formula  space group  system  theory  remark  result  observed
VMoSe3Te  No. 156  using the TaMoSe3Te cell parameters  rVV10  -  DOS near EF (about ±0.2 eV) 0.336 states/eV per atom; degree of spin polarisation around EF -55.69 %; highest spin moment of any atom 0.969 Bohr magnetons  -
Mg3SnSe4  No. 121  -  DFT (LDA)  -  computed band gap 1.03 eV  -
TaRh2Ga  No. 123  using the VRh2Ga cell parameters  DFT-PBEsol  -  ρ(300 K) 7.8 μΩ-cm  -
ScGaAlN3  No. 156  under biaxial strain of +0.75% in the (0001) plane  vdW-DF-C09  -  average volume per atom 9.9 A^3/atom  -
B1 NbC  -  uniaxial [111] strain of +2.25%, laterally clamped  DFT-HSE06  -  lowest Γ-point phonon frequency excluding acoustic modes (imaginary reported as negative) 518.8 cm^-1  -
RbSnSb  No. 160  -  PET-OMat-S+D3(BJ) (machine-learned potential)  without LO-TO splitting  maximum zone-center phonon frequency (no LO-TO splitting) 172 cm^-1  -
InAlPSb  No. 26  -  DFT (LDA)  -  computed smallest direct gap 0.302 eV  -
Ba2AlTaO6  No. 225  -  r²SCAN+D3(BJ)-ATM  doubtful  directional harmonic mean hole mass ⟨1/mh*⟩⁻¹ 1.225 mₑ  -
Be3ZnS2Se2  No. 160  under biaxial strain of -1.5% in the (0001) plane  PET-OMAD-S (machine-learned potential)  -  average volume per atom 16.4 A^3/atom  -
W2IrRh  No. 139  -  vdW-DF-cx  -  average volume per atom 14.6 A^3/atom  -
Co3V2O8  No. 2  -  DFT-PBEsol  -  lowest Γ-point phonon frequency excluding acoustic modes (imaginary reported as negative) 110.8 cm^-1  -
LaRh3Ga2  No. 191  -  DFT-r2SCAN  -  formation enthalpy -0.87 eV atom⁻¹  -
Pb2STe  R-3m  -  DFT-r2SCAN  -  average volume per atom 30.5 A^3/atom  -
SiH3I  No. 36  under 4 GPa  r²SCAN+D3(BJ)  -  average volume per atom 15.2 A^3/atom  SiH3I (P21/c) at ambient pressure: volume 19.59 Å³/atom (diffraction)
TaMo3N4  No. 164  -  DFT-HSE06  -  elastic stiffness constant C33 824.5 GPa; elastic stiffness constant C44 259.7 GPa; Poisson's ratio (Hill) 0.236; longitudinal sound speed in the polycrystalline material 8.109 km/s; polycrystalline transverse sound velocity 4.764 km/s; Debye temperature (elastic) 730.4 K  -
Ca2HfZrO6  No. 12  -  DFT (LDA)  -  average volume per atom 12.0 A^3/atom  -
CuGe2Sb3  No. 8  -  optB88-vdW  -  DOS near EF (about ±0.4 eV) 0.205 states/eV per atom  -
SnGe4  R3m  -0.8% uniaxial strain along [0001]  PET-OMat-S (machine-learned potential)  -  average volume per atom 26.3 A^3/atom  -
SrCaCu2Si2  No. 99  -  PET-OMat-S (machine-learned potential)  -  formation enthalpy -0.35 eV atom⁻¹  -
CdHgC4N4SeS3  No. 1  -  DFT-HSE06  -  computed band gap 3.48 eV  -
Y2ZrP3  I4/mmm  +0.5% biaxial strain in the (001) plane  r²SCAN+SOC  -  DOS near EF (about ±0.2 eV) 0.256 states/eV per atom; strain energy Es 0.881 meV atom⁻¹; mean in-plane stress (negative in compression) 1.328 GPa  -
Ca3BAsO3  No. 194  -  r²SCAN+D4  doubtful  electron band mass 0.29 mₑ  -
Y2ZrInO  No. 123  -  DFT-PBEsol  -  formation enthalpy -1.41 eV atom⁻¹  -
Zn4SSe2Te  R3m  -  PET-OMat-S (machine-learned potential)  -  elastic stiffness constant C44 22.26 GPa; Poisson's ratio (Hill) 0.292; longitudinal sound speed in the polycrystalline material 4.199 km/s; polycrystalline transverse sound velocity 2.274 km/s; Debye temperature (elastic) 261.3 K  -
Sn2SSe3  No. 31  -  DFT-PBEsol  doubtful  electron band mass 0.30 mₑ  -
Zr6HfAl  No. 187  -  DFT-HSE06  -  elastic stiffness constant C33 189.1 GPa; elastic stiffness constant C44 52.14 GPa; Poisson's ratio (Hill) 0.279; longitudinal sound speed in the polycrystalline material 4.952 km/s; polycrystalline transverse sound velocity 2.741 km/s; Debye temperature (elastic) 322.8 K  -
In2Al5As6Sb  R3m  -  DFT-HSE06  -  computed band gap 0.35 eV  -
zincblende AlP  No. 216  -  DFT-HSE06  doubtful: it includes the strain energy of another functional's geometry  formation enthalpy -0.74 eV atom⁻¹  formation enthalpy -166.5 kJ/mol (single crystal, 298 K)
TaAu  P4/nmm  -  N12  -  formation enthalpy 0.00 eV atom⁻¹  -
chalcopyrite-type ZnSnP2  -  ε_[110] = -1.5%, uniaxial  HISS+SOC  -  computed band gap 2.01 eV  unstrained ZnSnP2 (I-42d): band gap 1.62 eV
Cd2SnPbBi4  No. 82  -  MS-B86bl  -  average volume per atom 39.2 A^3/atom  -
Sr2TaNbO7  No. 8  -  DFT-HSE06  -  computed smallest direct gap 5.999 eV  -